First-principles data

Formula	Symmetry	Case	experiment	Method	Remark	Result
FeCuSe3	R-3	-	-	PBEsol	-	average volume per atom 17.1 Å^3/atom
ordered CoS0.25Se0.75	Pmn21	-	-	r2SCAN	-	average volume per atom 15.6 Å^3/atom
Cs2InBr5	P4/mmm	-	-	LDA	without LO-TO splitting	ω_max(Γ) 202 cm⁻¹
Ti2Cu3Al	Cmmm	-	-	BLYP	-	near-Fermi-level density of states (DOS, window half-width ≈ 0.2 eV) 0.740 states/eV per atom; spin polarisation in the vicinity of the Fermi level 7.54 %; largest on-site spin moment 0.581 Bohr magnetons
Fe2Co7Ni3	Cm	-	-	PBEsol	-	formation energy from the elements 0.00 eV per atom
TiNbMo14	Cmmm	-	-	PET-MAD-S 1.6 (machine-learned potential)	-	bulk modulus 168 GPa
SiGe	P3m1	-	-	r2SCAN	-	Voigt–Reuss–Hill shear modulus 63.36 GPa; aggregate Young's modulus Y (VRH) 152.1 GPa; stiffness matrix element C11 177.4 GPa; stiffness matrix element C12 46.00 GPa; stiffness matrix element C13 29.67 GPa
ordered Hf0.25Zr0.75Co	Pmmm	-	-	MACE-MPA-0 (machine-learned potential)	-	Voigt–Reuss–Hill shear modulus 36.63 GPa; aggregate Young's modulus Y (VRH) 100.5 GPa; νH 0.372; longitudinal wave velocity of the polycrystalline aggregate 4.507 km s⁻¹; aggregate shear-wave velocity VS 2.033 km s⁻¹; elastic-constant Debye temperature TD 270.3 K
Co2Pd2Ni3	Cm	-	-	HSE06	doubtful: the cell isn't fully relaxed	net spin moment 1.09 μ_B/atom
VMnAl2	P4/mmm	-	-	r2SCAN	doubtful	average volume per atom 14.0 Å^3/atom
ZrVMo2N4	P-1	-	-	HSE06	-	computed electronic band gap 0.00 eV
Ta2AlC MAX phase	P63/mmc	at 15 GPa	Ta2AlC (MAX phase, P63/mmc) at ambient pressure: a = 3.07, c = 13.8 Å; Ta2AlC (P63/mmc) at ambient pressure: density 11.82 g/cm³	r2SCAN	-	lattice constant a 3.012 angstrom; unit-cell edge length c 13.63 angstrom; ρ_calc 12.43 g/cm3; mean nearest-neighbour distance 2.301 angstrom; minimum first-shell distance around C 2.146 angstrom; maximum first-shell bond length around carbon 2.146 angstrom
Zr2FeIr2CoAl2	P-4m2	+1% uniaxial deformation along [001]	-	PBEsol	-	net spin moment 0.09 μ_B/atom
Ge5Si4C	Imm2	+3% (001) biaxial strain	-	MACE-MPA-0 (machine-learned potential)	-	elastic strain energy 10.67 meV/atom; average in-plane stress (tensile positive) 2.877 GPa
TiVCo4	F-43m	-	-	MACE-MPA-0 (machine-learned potential)	-	Voigt–Reuss–Hill shear modulus 61.09 GPa; aggregate Young's modulus Y (VRH) 163.4 GPa; stiffness matrix element C11 229.0 GPa; stiffness matrix element C12 136.8 GPa; stiffness matrix element C44 73.77 GPa; νH 0.338
MnFeGe	Pmmn	+2.4% (001) biaxial strain	-	PBEsol	-	net spin moment 1.61 μ_B/atom
C10H12N2O8S2	P-1	at 2 GPa	-	r2SCAN+D3(BJ)	without LO-TO splitting	ω_max(Γ) 3302 cm⁻¹
Y3Mn2In3	P-62m	-	-	SevenNet-l3i5 (machine-learned potential)	doubtful: it relaxed to a cell whose proportions differ from the given one's by over 8%	average volume per atom 24.1 Å^3/atom
Ca2Pd3AgGa4	P-4m2	-	-	MACE-MPA-0 (machine-learned potential)	-	formation energy from the elements -0.63 eV per atom
Li2GeF6	P321	-	a = 8.41, c = 4.62 Å (diffraction)	r2SCAN	-	lattice constant a 8.370 angstrom; unit-cell edge length c 4.568 angstrom; ρ_calc 3.604 g/cm3; mean nearest-neighbour distance 1.837 angstrom
MgScNO	Pbcm	-	-	HSE06	-	electron band mass 0.64 m_0
KRhS2	R3m	-	-	PET-OMAD-S (machine-learned potential)	-	stiffness matrix element C44 30.76 GPa; νH 0.285; longitudinal wave velocity of the polycrystalline aggregate 5.162 km s⁻¹; aggregate shear-wave velocity VS 2.831 km s⁻¹; elastic-constant Debye temperature TD 348.9 K
Rh2CuAl4	I4/mmm	-	-	r2SCAN	-	ρ_calc 6.309 g/cm3; mean nearest-neighbour distance 2.504 angstrom; lattice constant a 3.251 angstrom; unit-cell edge length c 18.79 angstrom; ⟨d⟩ from the Rh site to its 13 NNs 2.782 angstrom
SrCa2MoN4	Pmn21	-	-	N12	-	average volume per atom 17.0 Å^3/atom